Computed values

- L12 Ni3Fe in Pm-3m: GGA-PBE bulk modulus 195 GPa
- Al3Ni in Pm-3m: MACE-MPA-0 (machine-learned potential) G_Hill 33.66 GPa, Hill-averaged Young's modulus 92.14 GPa, elastic stiffness c11 181.3 GPa, elastic stiffness c12 84.68 GPa, elastic stiffness c44 26.35 GPa, ν_H 0.369 [lab value: Al3Ni (Pnma): Young's modulus = 143 GPa]
- orthorhombic LiBiCr4O8 in Imm2: GGA-PBEsol calculated E_gap 1.16 eV
- GaS, two-dimensional crystal, +2.4% in-plane biaxial strain: WC calculated lowest direct bandgap 2.114 eV
- Au3CuSn4 in P2/m: GGA-PBE density of states within about 0.2 eV of the Fermi energy 0.355 states/eV per atom
- Ti2SnO6 in C222: GGA-PBEsol (remark: doubtful) CBM effective mass 1.58 m0
- monoclinic HfPtS2Se2 in Pm, uniaxially strained by -3% along [010]: PBE+D3(BJ) lattice constant a 5.852 Å, lattice parameter b 3.540 Å, c 5.991 Å, density ρ 7.970 g/cm3, avg. NN distance r_NN 2.468 Å, shortest Hf–X distance (X in the first shell) 2.474 Å
- Pt in Fm-3m: EAM (force field) G_Hill 62.09 GPa, Hill-averaged Young's modulus 173.5 GPa, elastic stiffness c11 341.7 GPa, elastic stiffness c12 249.9 GPa, elastic stiffness c44 76.03 GPa [lab value: shear modulus = 64 GPa (approximate, depends on sample preparation), Young's modulus = 167 GPa (293 K), C11 = 346.7 GPa (single crystal, 300 K), C12 = 250.7 GPa (single crystal, 300 K), C44 = 76.5 GPa (single crystal, 300 K)]
- monoclinic ordered AlAs0.875Sb0.125 in Pm: GGA-PBEsol orientationally averaged effective hole mass (harmonic average) 0.286 m0
- rock-salt SnS in Fm-3m: DFT-LDA energy difference ΔE with respect to the Pnma phase 37.60 meV per atom
- trigonal Ga3PAs2 in P3m1: RPBE orientationally averaged effective hole mass (harmonic average) 0.110 m0
- triclinic BiSbO4 in P-1, at p = 5 GPa: GGA-PBEsol atomic volume 12.9 A^3/atom [lab value: BiSbO4 (C2/c) at ambient pressure: volume = 12.86 Å³/atom (293 K, diffraction)]
- orthorhombic ScCa2TaO6 in Pmm2: r²SCAN+rVV10 (remark: doubtful) CBM effective mass 0.79 m0
- hexagonal Ga2AlN3 in P63mc: GGA-PBE (remark: doubtful: it includes the strain energy of another functional's geometry) total energy with respect to the P3m1 configuration with 17% unlike-atom pairs 0.982 meV per atom
- SnWO5 in Pm, at 10 GPa: GGA-PBE lattice constant a 3.711 Å, lattice parameter b 3.727 Å, c 6.446 Å, density ρ 7.137 g/cm3, avg. NN distance r_NN 1.889 Å, maximum first-shell bond length around oxygen 2.150 Å
- trigonal ordered In0.25Ga0.75Se in P3m1: PBE+D3(BJ) lattice constant a 3.829 Å, c 16.18 Å, density ρ 5.170 g/cm3, avg. NN distance r_NN 2.514 Å
- hexagonal W3SnSe6Te2 in P-6m2: rev-vdW-DF2 (remark: doubtful) c 26.95 Å
- cubic SnOS in P213: PBE0@PBE calculated E_gap 1.56 eV
- trigonal K2PtC2 in P-3m1, applied [11-20]–[1-100] shear of +3.6%: GGA-PBE avg. NN distance r_NN 2.118 Å, shortest Pt–X distance (X in the first shell) 1.972 Å, maximum first-shell bond length around platinum 1.972 Å
- trigonal In2Ga2S3Se in P3m1, +0.5% (0001) biaxial strain: PBE+D3(BJ) strain energy 0.313 meV per atom, average of the two in-plane principal stresses (tension taken as positive) 0.495 GPa
- hexagonal CuGaS2 in P63/mmc: MACE-MPA-0 (machine-learned potential) ΔE_f -0.39 eV per atom
- Li2NbVO6 in R3: PW91 (remark: doubtful) CBM effective mass 3.42 m0
- tetragonal In2Fe2CSe in P4mm, +1.6% (001) biaxial strain: PET-OMat-S (machine-learned potential) strain energy 4.012 meV per atom, average of the two in-plane principal stresses (tension taken as positive) 1.934 GPa
- trigonal Re2SSeTe2 in P3m1: r²SCAN+rVV10 density of states within about 0.2 eV of the Fermi energy 0.861 states/eV per atom
- EuZn2PAs in P3m1: GGA-PBE (remark: doubtful) density of states within about 0.2 eV of the Fermi energy 0.362 states/eV per atom, spin polarization P close to the Fermi level 85.12 %
- CuAu-ordered In0.5Ga0.5P in P-4m2, -1.5% (001) biaxial strain: GGA-PBE calculated E_gap 0.81 eV [lab value: unstrained In0.5Ga0.5P (phase not stated): band gap = 1.8 eV]
- tetragonal Ir2Pd in I4/mmm, +1.6% (001) biaxial strain: GGA-PBEsol density of states within about 0.2 eV of the Fermi energy 1.254 states/eV per atom, avg. Fermi velocity v_F 4.184 10⁵ m/s, strain energy 9.520 meV per atom, average of the two in-plane principal stresses (tension taken as positive) 6.712 GPa
- tetragonal Li2PbTiO4 in I-4m2, at p = 4 GPa: GGA-PBE lattice constant a 4.093 Å, c 11.71 Å, density ρ 5.635 g/cm3, avg. NN distance r_NN 2.067 Å, shortest Ti–X distance (X in the first shell) 1.953 Å, maximum first-shell bond length around titanium 2.047 Å
- orthorhombic YScIn2N4 in Pmm2, uniaxially strained by -0.8% along [100]: optB88-vdW CBM effective mass 0.20 m0
- monoclinic TiTaWVC2 in Pm: GGA-PBE calculated E_gap 0.00 eV
- trigonal HgTe in P3221, (0001) biaxial strain, ε_∥ = +1%, ε_⊥ = 0: HSE06 hybrid DFT calculated E_gap 1.28 eV [lab value: unstrained HgTe (F-43m): band gap = 0 eV (a semimetal, at an unstated temperature)]
- rhombohedral ZnCdW2O6 in R32, -4.5% (0001) biaxial strain: GGA-PBEsol out-of-plane strain normal to (0001) 11.34 %